DFT results

Compound; Space group; System; Method; Remark; Result; expt.
tantalum chromium phosphide (TaCrP8); C2; -; RPBE; -; electronic DOS in a window of about ±0.2 eV centered on the Fermi energy 0.255 states/eV per atom; -
InGaSbAs; P3m1; -; DFT-PBE; -; mean atomic volume 30 Å³ per atom; -
C5GeSi4Sn2; P3m1; +2% biaxial strain in the (0001) plane; rev-vdW-DF2; -; "a 3.237 Å; cell parameter along the c axis 19.13 Å; mass density 4.617 g/cm3; average distance from each atom to its closest neighbor 2.005 Å; shortest bond length from Sn to its first coordination sphere 2.084 Å; longest Sn bond length in the first coordination shell 2.287 Å"; -
indium gallium antimonide (In2GaSb3); Imm2; +2.4% uniaxial strain along [100]; DFT-PBEsol; doubtful; E_strained − E_unstrained 3.124 meV per atom; -
Al3AsSb2; P-4m2; +2.25% uniaxial strain along [001]; DFT-PBE; -; ⟨ε_⊥⟩ -0.691 %; -
CGeW2; P6_3/mmc; -; DFT-PBEsol; -; computed band-gap energy 0.0 eV; -
gamma-CuBr; F-43m; +2% uniaxial strain along [111]; PBE+D3(BJ); -; lowest zone-center optical phonon frequency (negative if imaginary) 147.3 1/cm; -
niobium molybdenum carbide (Nb3Mo3C4); P4mm; at 7.5 GPa; DFT (r2SCAN); -; volumetric strain -2.578 %; -
zirconium vanadium nitride (ZrV4N5); Immm; -; DFT (r2SCAN); -; formation energy from the elements -1.3 eV per atom; -
KNa3Ga6; I4mm; at 4.5 GPa; DFT (LDA); -; mean atomic volume 21 Å³ per atom; -
zirconium tantalum titanium silicide (ZrTa2TiSi4); Pmm2; -; DFT-PBEsol; doubtful; mean atomic volume 16 Å³ per atom; -
HfWO5; Pmm2; +2% biaxial strain in the (001) plane, other dimensions held; DFT (r2SCAN); -; "average distance from each atom to its closest neighbor 1.902 Å; shortest bond length from O to its first coordination sphere 1.775 Å; longest O bond length in the first coordination shell 2.177 Å"; -
Ge4PbSi2Sn; I-4; -; DFT (r2SCAN); -; "a 5.882 Å; cell parameter along the c axis 11.64 Å; mass density 5.547 g/cm3; average distance from each atom to its closest neighbor 2.477 Å; shortest bond length from Si to its first coordination sphere 2.408 Å; longest Si bond length in the first coordination shell 2.417 Å"; -
ordered In0.75Ga0.25P; R3m; -1.6% biaxial strain in the (0001) plane; GFN1-xTB (tight binding); -; mean atomic volume 25 Å³ per atom; -
Cd5HgS2Se4; P3m1; -; PET-OMat-S (machine-learned potential); -; mean atomic volume 29 Å³ per atom; -
Ru-Fe-Pt compound RuFe2Pt; P4/mmm; -; DFT-PBEsol; -; mean atomic volume 13 Å³ per atom; -
SnBi4Te7; P-3m1; -0.75% biaxial strain in the (0001) plane; rev-vdW-DF2; -; "a 4.405 Å; cell parameter along the c axis 24.33 Å; mass density 7.504 g/cm3; average distance from each atom to its closest neighbor 3.118 Å; shortest bond length from Bi to its first coordination sphere 3.080 Å; longest Bi bond length in the first coordination shell 3.276 Å"; unstrained SnBi4Te7 (P-3m1): a = 4.399, c = 23.988 Å (300 K, powder XRD)
ordered Sc0.5In0.5N; P3m1; -; DFT-PBEsol; -; mean atomic volume 12 Å³ per atom; -
chromium gallium fluoride (CrGaF5); Immm; +3% biaxial strain in the (010) plane; DFT-PBEsol; doubtful; E_strained − E_unstrained 18.00 meV per atom; -
Y-Hg compound YHg; R-3m; -; DFT (LDA); -; bulk modulus K 71 GPa; -
B3 AlP; -; -; revPBE; -; mean atomic volume 21 Å³ per atom; -
magnesium cadmium zinc oxide (Mg2CdZnO4); P4mm; -; RPBE; -; formation energy from the elements -1.8 eV per atom; -
VSn2S6; -; sheet; DFT-PBEsol; -; "a 3.498 Å; b lattice parameter 18.73 Å; average distance from each atom to its closest neighbor 2.453 Å; thickness t measured between outermost atomic centres 3.015 Å; shortest bond length from Sn to its first coordination sphere 2.533 Å; longest Sn bond length in the first coordination shell 2.599 Å"; -
HfSSe3Sn; P3m1; -; B3LYP; -; computed smallest direct gap 2.397 eV; -
Lu4AlNbO10; Cc; -2.4% biaxial strain in the (100) plane; DFT (r2SCAN); -; average electron effective mass 6.86 m_e; -
ordered SnS1.25Se0.75; Cm; -; SevenNet-0 (machine-learned potential); -; formation energy from the elements -0.4 eV per atom; -
Hf2ZrS6; P-3m1; +1.5% uniaxial strain along [1-100]; PBE+D3(BJ); without LO-TO splitting; highest phonon wavenumber at q = 0 (without LO–TO splitting) 342 1/cm; -
titanium nickel silicide (Ti3NiSi4); Pm; -; AM05; -; electronic DOS in a window of about ±0.2 eV centered on the Fermi energy 0.490 states/eV per atom; -
B3N2P; Imm2; -; PET-MAD-S 1.6 (machine-learned potential); -; lowest zone-center optical phonon frequency (negative if imaginary) 401.5 1/cm; -
sodium thulium oxide (NaTmO2); I4_1/amd; -1.5% biaxial strain in the (001) plane; MACE-MPA-0 (machine-learned potential); -; "E_strained − E_unstrained 4.406 meV per atom; average in-plane normal stress (+ tensile, − compressive) -3.557 GPa"; -
ZrSnS2Se2; -; sheet, +1.5% biaxial strain in its plane; RPBE; doubtful; workfunction 5.9 eV; -
PdReS4; P2/m; -; DFT (LDA); -; formation energy from the elements -0.5 eV per atom; -